Computed values

Task: estimate the DFT (PBEsol) result for ordered In0.5Al0.5Sb (Cm, monoclinic).
Answer: harmonic average of the effective mass of holes over crystal directions 0.095 m_0

Q: What does PBE+D3(BJ) give for ordered In0.75Al0.25As (R3m, rhombohedral) (-1.6% isotropic strain within the (0001) plane)?
A: The mean atomic volume is 27 Å3/atom.

Q: What does MACE-MPA-0 (machine-learned potential) give for Al3P2As (P-3m1, trigonal) (+3% isotropic strain within the (0001) plane)?
A: The mean atomic volume is 17 Å3/atom.

Task: estimate the vdW-DF-cx result for AgAuPdSn (Pm).
Answer: mean atomic volume 18 Å3/atom

Task: estimate the DFT (PBEsol) result for hexagonal VB2.
Answer: electronic DOS in a window of about ±0.2 eV centered on the Fermi energy 0.409 states/eV per atom and ⟨vF⟩ 4.858 10⁵ m/s

Task: estimate the PBE+D3(BJ) result for ordered InTe0.25Se0.375S0.375 (P3m1, trigonal).
Answer: mean atomic volume 30 Å3/atom

Q: What does SevenNet-0 (machine-learned potential) give for BP (P63/mmc, hexagonal) (remark: doubtful: it includes the strain energy of another functional's geometry)?
A: The formation energy per atom is 0.1 eV per atom.
When BP (phase not stated) is measured, the formation enthalpy is -27.6 kcal/mol, or -0.598 eV/atom (298 K, crystalline, fluorine bomb calorimetry).

Q: What does DFT (PBEsol) give for TaWC2 (P-3m1)?
A: The mean atomic volume is 11 Å3/atom.

Task: estimate the DFT (PBEsol) result for Sn2CoTaO6 (Fm-3m) (remark: doubtful).
Answer: conduction-band effective mass 0.55 m_0

Task: estimate the PBE0 result for ordered GaP0.25As0.75 (Pc, monoclinic) (+3% isotropic strain within the (010) plane).
Answer: theoretical direct band gap 1.795 eV
Experiment gives GaP0.25As0.75 (alloy, F-43m) a band gap of 1.72 eV (film, photoluminescence).

Q: What does PET-MAD-S 1.6 (machine-learned potential) give for ordered In0.125Al0.875P (R3m, rhombohedral)?
A: The Hill shear modulus is 44.31 GPa, the E_VRH is 111.7 GPa, the elastic stiffness constant C11 is 144.9 GPa, the elastic stiffness constant C12 is 48.41 GPa, the elastic stiffness constant C13 is 38.56 GPa and the elastic stiffness constant C33 is 158.5 GPa.

Task: estimate the optB88-vdW result for HfZrTiN3 (P3m1, trigonal) (+2.4% isotropic strain within the (0001) plane).
Answer: theoretical energy band gap 0.0 eV